| crystal | space group | system | method | result | experimental value |
|---|---|---|---|---|---|
| BiGaO<sub>3</sub> (bismuth gallium oxide) | R3c | - | r2SCAN meta-GGA | K<sub>0</sub> 117 GPa | - |
| Pd<sub>2</sub>B (palladium boride) | Pnnm | (110)-oriented surface | the study of adsorption in BEEF-vdW (on RPBE's structures) | BEEF-vdW ensemble spread of the H* binding energy 0.10 eV; BEEF-vdW ensemble spread of the S* binding energy 0.11 eV; BEEF-vdW ensemble uncertainty in the adsorption energy difference between H and S 0.15 eV | - |
| Pd2GaSi | P21 | (101) surface, slab: large | RPBE | DFT (RPBE) adsorption energy for H* -0.06 eV | - |
| BaLiTeF | P4/nmm | - | r2SCAN meta-GGA | ρ 4.87 g/cc; ΔE vs. competing phases 55 meV atom⁻¹; cohesive energy per atom 4.28 eV per atom | - |
| AuPO<sub>3</sub> | P2<sub>1</sub>/c | - | HSE06 hybrid DFT | calculated direct gap E<sub>g</sub>^dir 4.00 eV; calculated band gap with SOC 3.83 eV | - |
| SrAs<sub>2</sub>O<sub>6</sub> | P-31m | helium at an interstitial site (He<sub>i</sub>) | r2SCAN meta-GGA | binding energy E<sub>b</sub> of one inserted He atom -0.55 eV; effective volume of one added helium atom 3.3 Å^3; change in total magnetic moment of the cell on adding one He atom 0.00 μB | - |
| Ti2SnO6 | P-31m | - | DFT (PBEsol) | ρ 5.34 g/cc; ΔE vs. competing phases 43 meV atom⁻¹ | - |
| Rb5NaAl3O3(BO3)3 | P-6 | - | r²SCAN, with faces that a learned potential relaxed and DFT didn't | E<sub>form</sub> of a 5 nm particle from MLFF-relaxed slabs not re-relaxed in DFT -2.458 eV per atom | - |
| CuBe<sub>2</sub>AlS<sub>4</sub> (copper beryllium aluminum sulfide) | Pmn2<sub>1</sub> | substitutional phosphorus impurity at the sulfur site (P<sub>S</sub>) | the study of a defect (r²SCAN, against HSE06's band edges) | E<sub>form</sub> (mid-gap Fermi level, growth conditions favoring the defect) 0.73 eV | - |
| AgCuZnSnTe4 | I-4 | - | r²SCAN+rVV10 | crystal elongation from the Wulff construction 1.08; flatness of the equilibrium crystal habit 1; Wulff area fraction of the main facet family 32 %; average surface energy of the equilibrium crystal shape 0.47 J/m^2; E<sub>form</sub> (5 nm NP) -0.123 eV per atom; equilibrium morphology sphericity 0.96 | - |
| ZnInAlSnN4 | Pc | - | HSE06 hybrid DFT | calculated bandgap 2.1 eV | - |
| orthorhombic perovskite CrLaO3 | - | - | r²SCAN+U | maximum atomic magnetic moment μ<sub>max</sub> 2.37 μB; J<sub>s</sub> 0.00 T; min(E<sub>non</sub>-FM) − E<sub>FM</sub> -63 meV per magnetic atom | ordered moment = 2.8 μB (powder, for Cr, neutron diffraction) |
| MgSO<sub>4</sub> | Pnma | - | DD-RSH-CAM | calculated DD-RSH-CAM minimum direct gap minus fundamental gap 0.06 eV | - |
| Bi<sub>3</sub>Ga<sub>2</sub>IrO<sub>9</sub> (bismuth gallium iridium oxide) | P-1 | - | HSE06+D3 | calculated direct gap E<sub>g</sub>^dir 2.11 eV; calculated band gap with SOC 1.90 eV; ρ 8.64 g/cc; ΔE vs. competing phases 113 meV atom⁻¹ | - |
| Mg2SeS | P63/mmc | - | r2SCAN meta-GGA | V/N 19 A^3/atom | - |
| InSb3O6(PO4)2 | R-3m | - | DD-RSH-CAM with spin-orbit coupling | calculated bandgap 6.3 eV | - |
| Ga<sub>13</sub>As<sub>5</sub>O<sub>32</sub> | P-1 | - | HSE06 hybrid DFT | calculated direct gap E<sub>g</sub>^dir 3.40 eV; calculated band gap with SOC 3.40 eV | - |
| CuLaOSe | P4/nmm | (102)-oriented surface | r2SCAN meta-GGA | surface energy σ 0.6 J/m^2 | - |
| WAs<sub>2</sub>O<sub>7</sub> | P1 | - | r²SCAN+U | ρ 4.90 g/cc; ΔE vs. competing phases 22 meV atom⁻¹ | - |
| Mo<sub>8</sub>CuY<sub>7</sub>Ba<sub>16</sub>O<sub>48</sub> | I4mm | - | r²SCAN+U | V/N 15 A^3/atom | - |
| Os<sub>3</sub>Ge<sub>3</sub>As<sub>4</sub> | Im-3m | (321)-oriented surface | r²SCAN+rVV10 | surface energy σ 1.1 J/m^2 | - |
| MgHfZr<sub>4</sub>N<sub>6</sub> (magnesium hafnium zirconium nitride) | Cmmm | - | r2SCAN meta-GGA | ΔH<sub>f</sub> -1.8 eV per atom | - |
| intermetallic Y<sub>4</sub>Rh<sub>3</sub>Pt<sub>9</sub> | Pm-3n | - | r2SCAN meta-GGA | net magnetic moment μ 0.0 μ_B/atom | - |
| hexagonal Laves phase Be<sub>2</sub>Mo | - | (10-11)-oriented surface | r2SCAN meta-GGA | surface energy σ 3.4 J/m^2 | - |
| LiMg<sub>2</sub>AlS<sub>4</sub> (lithium magnesium aluminum sulfide) | Pmn2<sub>1</sub> | neutral magnesium vacancy (V<sub>Mg</sub>) | r2SCAN meta-GGA | vacancy-induced Δμ<sub>tot</sub> 2 μB | - |
| ThTe2 | Pnma | - | r2SCAN meta-GGA | K<sub>0</sub> 65 GPa | - |
| Co2WAl | Fm-3m | (331) surface | r2SCAN meta-GGA | work function Φ 4.8 eV | - |
| Pt2GeSi | P21 | - | r2SCAN meta-GGA | net magnetic moment μ 0.0 μ_B/atom | - |
| Ta<sub>4</sub>InB<sub>4</sub> (tantalum indium boride) | Cmcm | - | r2SCAN meta-GGA | net magnetic moment μ 0.0 μ_B/atom | - |
| Gd<sub>5</sub>IrTe<sub>4</sub> (gadolinium iridium telluride) | I4/m | (310)-oriented surface | r²SCAN+rVV10 | surface energy σ 0.8 J/m^2 | - |
| Al<sub>2</sub>Si<sub>34</sub>C<sub>35</sub>O | Amm2 | - | the study of doping limits (r²SCAN, against HSE06's band edges) | p-type pinning level E<sub>pin</sub> − E<sub>VBM</sub> 0.74 eV; n-type doping limit below the conduction band minimum 0.86 eV; minimum of the electron and hole doping limits 0.74 eV | - |
| Y<sub>3</sub>TaO<sub>7</sub> (yttrium tantalum oxide) | C222<sub>1</sub> | hydrogen at an interstitial site (H<sub>i</sub>) | r²SCAN, against HSE06's band edges | donor energy level below the bottom of the conduction band 1.89 eV; acceptor charge transition level referenced to the VBM 3.25 eV; depth of the deepest CTL from the closest band edge 1.89 eV; H⁺ interstitial formation energy at the top of the valence band (chemical potential from H<sub>2</sub> gas) -1.88 eV | - |